{"formula": "CsMgRuCl₆", "sg": "P312, no. 149", "xc": "r2SCAN+rVV10", "mean atomic volume [Å³ per atom]": 29.6}
{"formula": "SrTeO₄", "sg": "C2/c, no. 15", "xc": "r2SCAN meta-GGA", "mean atomic volume [Å³ per atom]": 14.3, "experimental value": "SrTeO4 (Pbcn): volume = 15.40 Å³/atom (295 K, diffraction)"}
{"formula": "TaAu₂", "sg": "I4/mmm, no. 139", "xc": "r2SCAN meta-GGA", "mean atomic volume [Å³ per atom]": 17.4}
{"formula": "Ba₂PdPt₂", "sg": "Immm, no. 71", "xc": "r2SCAN meta-GGA", "mean atomic volume [Å³ per atom]": 25.2}
{"formula": "CsAgBrCl", "sg": "P4/nmm, no. 129", "xc": "r2SCAN+rVV10", "mean atomic volume [Å³ per atom]": 33.1}
{"formula": "YPd₃P₂", "sg": "C2/m, no. 12", "xc": "r2SCAN meta-GGA", "mean atomic volume [Å³ per atom]": 16.4}
{"formula": "Ba₄Pd₂Ag", "sg": "Cm, no. 8", "xc": "r2SCAN meta-GGA", "mean atomic volume [Å³ per atom]": 37.4}
{"formula": "LaMgB₁₂", "sg": "P4/mmm, no. 123", "xc": "r2SCAN meta-GGA", "mean atomic volume [Å³ per atom]": 10.0}
{"formula": "Sr3RhN3", "sg": "P63/m", "xc": "r2SCAN meta-GGA", "mean atomic volume [Å³ per atom]": 19.3}
{"formula": "ordered V₂Ga₂.₅Al₀.₅", "sg": "P4/m, no. 83", "xc": "r2SCAN meta-GGA", "mean atomic volume [Å³ per atom]": 14.4}
{"formula": "C24H16HgMn2N4S6Sb2", "sg": "P-1", "xc": "r2SCAN+rVV10", "mean atomic volume [Å³ per atom]": 12.5}
{"formula": "SnNbF₆", "sg": "C2/m, no. 12", "xc": "r2SCAN meta-GGA", "mean atomic volume [Å³ per atom]": 18.7}
{"formula": "La₂Pd₄Pt₃", "sg": "Fmmm, no. 69", "xc": "r2SCAN meta-GGA", "mean atomic volume [Å³ per atom]": 18.9}
{"formula": "Cs₂KPaF₈", "sg": "I-4m2, no. 119", "xc": "r2SCAN meta-GGA", "mean atomic volume [Å³ per atom]": 20.7}
{"formula": "V2CrPt9", "sg": "P4/mmm", "xc": "r2SCAN meta-GGA", "mean atomic volume [Å³ per atom]": 14.8}
{"formula": "Cs₂KMn₃F₁₂", "sg": "C2/c, no. 15", "xc": "r2SCAN+U", "mean atomic volume [Å³ per atom]": 16.6}
{"formula": "Rb₂SnI₂Cl₂", "sg": "I4/mmm, no. 139", "xc": "r2SCAN+rVV10", "mean atomic volume [Å³ per atom]": 39.2}
{"formula": "MgSn3", "sg": "I4/mmm", "xc": "r2SCAN meta-GGA", "mean atomic volume [Å³ per atom]": 25.5}
{"formula": "Na2SrI4", "sg": "Imma", "xc": "r2SCAN+rVV10", "mean atomic volume [Å³ per atom]": 41.8}
{"formula": "BaIr₂Al₃", "sg": "Cmcm, no. 63", "xc": "r2SCAN meta-GGA", "mean atomic volume [Å³ per atom]": 19.7}
{"formula": "Pb₂Nb₂O₃(SeO₃)₄", "sg": "C2/c, no. 15", "xc": "r2SCAN meta-GGA", "mean atomic volume [Å³ per atom]": 15.7, "experimental value": "volume = 15.45 Å³/atom (293 K, diffraction)"}
{"formula": "Rb₃KAg₂H₆", "sg": "P-3m1, no. 164", "xc": "r2SCAN meta-GGA", "mean atomic volume [Å³ per atom]": 23.1}
{"formula": "Y₅Pt₂In₄", "sg": "Pbam, no. 55", "xc": "r2SCAN meta-GGA", "mean atomic volume [Å³ per atom]": 24.4}
{"formula": "Ba₂Ca₈Mg", "sg": "P4/mmm, no. 123", "xc": "r2SCAN meta-GGA", "mean atomic volume [Å³ per atom]": 46.7}